BiY4S2 [Cmcm, no. 63] | r2SCAN+rVV10 | bulk elastic modulus 81 GPa
Ga2AgMg6 [C2/m, no. 12] | r2SCAN | bulk elastic modulus 50 GPa
AlPdCoTi [F-43m, no. 216] | r2SCAN | bulk elastic modulus 168 GPa
HfAsTe [Immm, no. 71] | r2SCAN | bulk elastic modulus 85 GPa
MgBiO3 [R3, no. 146] | r2SCAN | bulk elastic modulus 123 GPa
Ca2ScGaS5 [Cmc21] | r2SCAN | bulk elastic modulus 55 GPa
CoNi2SbO6 [P1, no. 1] | r2SCAN+U | bulk elastic modulus 195 GPa
Co2Tb2I [P63/mmc, no. 194] | r2SCAN | bulk elastic modulus 60 GPa
In2SrO4 [Fd-3m, no. 227] | r2SCAN | bulk elastic modulus 129 GPa
In3RhMgY [Pmma, no. 51] | r2SCAN | bulk elastic modulus 81 GPa
RhMnAs [P-62m, no. 189] | r2SCAN | bulk elastic modulus 147 GPa; vs experiment: bulk modulus = 117.2 GPa (high-pressure X-ray diffraction)
BeHgTe2 [Cm, no. 8] | r2SCAN+rVV10 | bulk elastic modulus 51 GPa
Al4Pd5Ta [P4/mmm, no. 123] | r2SCAN | bulk elastic modulus 183 GPa
CsRhF4 [P-1] | r2SCAN | bulk elastic modulus 22 GPa
Ho3Ir2Ge3 [Cmcm] | r2SCAN | bulk elastic modulus 121 GPa
Zn2TeO3F2 [Pnma, no. 62] | r2SCAN | bulk elastic modulus 82 GPa